## C5H4CuN3O (space group Pnma)
r2SCAN+rVV10 results
remark: without LO-TO splitting
highest-frequency Γ mode without LO–TO splitting: 3193 cm-1

## Cs$_2$Li$_2$TiO$_4$ (space group P$\bar{1}$)
DFT (r2SCAN) results
remark: without LO-TO splitting
highest-frequency Γ mode without LO–TO splitting: 774 cm-1

## V$_2$MoO$_8$ (space group C2/m)
DFT (r2SCAN) results
remark: has imaginary modes; without LO-TO splitting
highest-frequency Γ mode without LO–TO splitting: 967 cm-1

## Na3Mg(CO3)(PO4) (space group P21/m)
DFT (r2SCAN) results
remark: without LO-TO splitting
highest-frequency Γ mode without LO–TO splitting: 1543 cm-1

## CuNiInF$_6$ (space group P$\bar{3}$1c)
r2SCAN+U results
remark: without LO-TO splitting
highest-frequency Γ mode without LO–TO splitting: 436 cm-1

## BaNi$_2$Si$_2$ (space group Cmcm)
DFT (r2SCAN) results
remark: without LO-TO splitting
highest-frequency Γ mode without LO–TO splitting: 411 cm-1

## Au$_2$SnF$_8$ (space group P$\bar{1}$)
r2SCAN+rVV10 results
remark: without LO-TO splitting
highest-frequency Γ mode without LO–TO splitting: 650 cm-1

## Y$_5$Co$_2$O$_{12}$ (space group P1)
r2SCAN+U results
remark: without LO-TO splitting
highest-frequency Γ mode without LO–TO splitting: 665 cm-1

## Na$_2$Gd$_2$MgSi$_4$O$_{12}$F$_2$ (space group P2$_1$/c)
DFT (r2SCAN) results
remark: without LO-TO splitting
highest-frequency Γ mode without LO–TO splitting: 1090 cm-1

## In$_4$Ti$_3$Br$_{12}$ (space group Cm)
r2SCAN+U+rVV10 results
remark: has imaginary modes; without LO-TO splitting
highest-frequency Γ mode without LO–TO splitting: 288 cm-1

## rutile NiF$_2$ (space group P4$_2$/mnm)
PBEsol+U results
remark: without LO-TO splitting
highest-frequency Γ mode without LO–TO splitting: 525 cm-1

## YCl3 (space group C2/m)
r2SCAN+rVV10 results
remark: without LO-TO splitting
highest-frequency Γ mode without LO–TO splitting: 273 cm-1

## DyMoO$_4$F (space group P2$_1$/c)
DFT (r2SCAN) results
remark: without LO-TO splitting
highest-frequency Γ mode without LO–TO splitting: 994 cm-1

## zinc-blende Ge$_{0.5}$Si$_{0.5}$
DFT (r2SCAN) results
remark: without LO-TO splitting
highest-frequency Γ mode without LO–TO splitting: 415 cm-1
lab value: Ge0.5Si0.5 (diamond-type random alloy, Fd-3m): highest zone-centre phonon 490 cm⁻¹ (film, 300 K, Raman scattering)

## TlAuH$_2$Cl$_8$ (space group P$\bar{1}$)
r2SCAN+rVV10 results
remark: without LO-TO splitting
highest-frequency Γ mode without LO–TO splitting: 2200 cm-1

## alpha-UO$_2$(OH)$_2$
r2SCAN+rVV10 results
remark: without LO-TO splitting
highest-frequency Γ mode without LO–TO splitting: 3461 cm-1

## MgInAlS$_4$ (space group I$\bar{4}$)
DFT (r2SCAN) results
remark: without LO-TO splitting
highest-frequency Γ mode without LO–TO splitting: 450 cm-1

## W3Mo (space group P4/mmm)
DFT (r2SCAN) results
remark: without LO-TO splitting
highest-frequency Γ mode without LO–TO splitting: 250 cm-1

## ordered W$_{0.875}$Mo$_{0.125}$ (space group Im$\bar{3}$m)
DFT (r2SCAN) results
remark: without LO-TO splitting
highest-frequency Γ mode without LO–TO splitting: 249 cm-1

## CaGa$_2$MoO$_6$ (space group C2/c)
r2SCAN+U results
remark: has imaginary modes; without LO-TO splitting
highest-frequency Γ mode without LO–TO splitting: 770 cm-1

## CsCl-type LiAg (space group Pm-3m)
DFT (r2SCAN) results
remark: without LO-TO splitting
highest-frequency Γ mode without LO–TO splitting: 323 cm-1

## Zn$_2$NI (space group Pnma)
DFT (r2SCAN) results
remark: without LO-TO splitting
highest-frequency Γ mode without LO–TO splitting: 682 cm-1

## phase II CsNO$_3$
DFT (r2SCAN) results
remark: without LO-TO splitting
highest-frequency Γ mode without LO–TO splitting: 1431 cm-1

## BaLaAgSe$_3$ (space group Cmcm)
r2SCAN+rVV10 results
remark: without LO-TO splitting
highest-frequency Γ mode without LO–TO splitting: 177 cm-1